DFT results

| formula | space group | case | theory | remark | result | measured |
|---|---|---|---|---|---|---|
| LaCN2F | Cmcm | (100) surface plane, 5.8 Å film | HSE06 | - | computed E_g^dir 4.302 eV | - |
| ZrSSe | Pmn21 | freestanding sheet, 5 layers | HSE06+D3 | doubtful: the cell may not be fully relaxed | computed E_g^dir 1.446 eV | - |
| SnCa3Se4 | P4/mmm | - | HSE03 | - | computed E_g^dir 0.599 eV | - |
| Sr6SeTe5 | C2/m | - | HSE12s | - | computed E_g^dir 3.055 eV; direction-averaged hole mass m_h (harmonic mean) 0.381 mₑ | - |
| Na3ScBr6 | P-31c | (0001) surface, 12.9 Å film | HSE12 | - | computed E_g^dir 5.431 eV | - |
| barium metatitanate | C2/m | (001) surface plane, 18.1 Å film | HSE06 | - | computed E_g^dir 4.878 eV | bulk BaTiO3 (P4mm): smallest direct gap 3.05 eV (298 K, optical absorption) |
| 16H polytype of cadmium diiodide | P63mc | freestanding sheet, 3 layers | HSE12s | - | computed E_g^dir 3.564 eV | CdI2 (4-layer polytype, P-3m1): smallest direct gap 3.6 eV (film, 150 nm, 295 K, optical absorption) |
| Lu2TlF7 | Cmmm | (100) surface, 6.9 Å film | HISS | - | computed E_g^dir 7.402 eV | - |
| ZnCdMg2O4 | P3m1 | - | HSE06 | - | computed E_g^dir 2.284 eV; direction-averaged hole mass m_h (harmonic mean) 1.187 mₑ | - |
| KNaZnO2 | C2/c | (001) surface, 6.7 Å film | HSE06 | - | computed E_g^dir 2.950 eV | - |
| SiSn | P4322 | (001) surface, 5.9 Å film, hydrogen-capped | LAK | - | computed E_g^dir 2.303 eV | - |
| Ba2Li2PSb | P-6m2 | (11-20) surface plane, 7.0 Å film | r2SCAN+D4 | - | computed E_g^dir 0.845 eV | - |
| AgBS2 | C2/c | - | LAK | - | computed E_g^dir 2.358 eV | - |
| aluminum orthoniobate | C2/c | (010) surface plane, 10.1 Å film | HSEsol | - | computed E_g^dir 4.532 eV | - |
| Al2Ga3P5 | Imm2 | (100) surface plane, 3.9 Å film | HISS | - | computed E_g^dir 3.093 eV | - |
| RaAs2O6 | P-31m | (10-11) surface plane, 7.0 Å film | HISS | - | computed E_g^dir 5.985 eV | - |
| zirconium titanate | P2/c | (010) surface plane, 15.4 Å film | PBEsol+U | - | computed E_g^dir 3.510 eV | bulk ZrTiO4 (alloy, Pbcn): band gap 3.65 eV (diffuse reflectance at room temperature) |
| Na5Cl4Br | C2/m | (110) surface, 15.1 Å film | PBEsol | - | computed E_g^dir 4.308 eV | - |
| AgIBr2 | C2/m | - | PBEsol+D3(BJ) | doubtful: the gap is so narrow that the bands may be crossed or inverted | computed E_g^dir 0.110 eV | - |
| Au2RbPSe4 | I222 | (010) surface plane, 8.0 Å film | HISS | - | computed E_g^dir 3.306 eV | - |
| SnMgGe2O6 | C2/c | (001) surface plane, 10.7 Å film | HSE06 | - | computed E_g^dir 3.933 eV | - |
| MgBa2P2 | Cmc21 | (100) surface plane, 8.9 Å film | HSE06 | - | computed E_g^dir 1.201 eV | - |
| ZnHgSe2 | - | (100) thin film, about 11 Å thick ({10-10} on the underlying hexagonal axes), with Te for the outermost Se | HSE06 | - | computed E_g^dir 1.246 eV | - |
| Cd2RaP2 | I4/mmm | (101) surface plane, 12.2 Å film | mTASK | - | computed E_g^dir 2.062 eV | - |
| silicon monoselenide | Cmc21 | freestanding sheet, 3 layers | HSE06+D3 | doubtful | computed E_g^dir 0.742 eV; direction-averaged hole mass m_h (harmonic mean) 0.322 mₑ | - |
| Ga2TeS | P-3m1 | sheet, 4 layers | rev-vdW-DF2 | - | computed E_g^dir 0.598 eV | - |
| titanium disulphide | C2/m | - | HSE06+D3(BJ) | - | computed E_g^dir 1.133 eV | - |
| B-ditantalum pentoxide | C2/c | (001) surface plane, 5.4 Å film | HSE06 | - | computed E_g^dir 4.321 eV | bulk Ta2O5 (Amm2): band gap 4.0 eV (powder, diffuse reflectance) |
| diindium trioxide | C2/m | - | PBEsol | - | computed E_g^dir 0.896 eV | In2O3 (Ia-3): optical gap 3.7 eV |
| scandium oxide chloride | Pmmn | freestanding sheet, 3 layers | HISS | - | computed E_g^dir 6.886 eV | - |
| Zn3Cd2MgS6 | P31m | (10-10) surface plane, 17.6 Å film | r2SCAN | - | computed E_g^dir 2.637 eV | - |
| InTaO4 | C2/m | (001) surface, 19.9 Å film | HSEsol | - | computed E_g^dir 4.450 eV | - |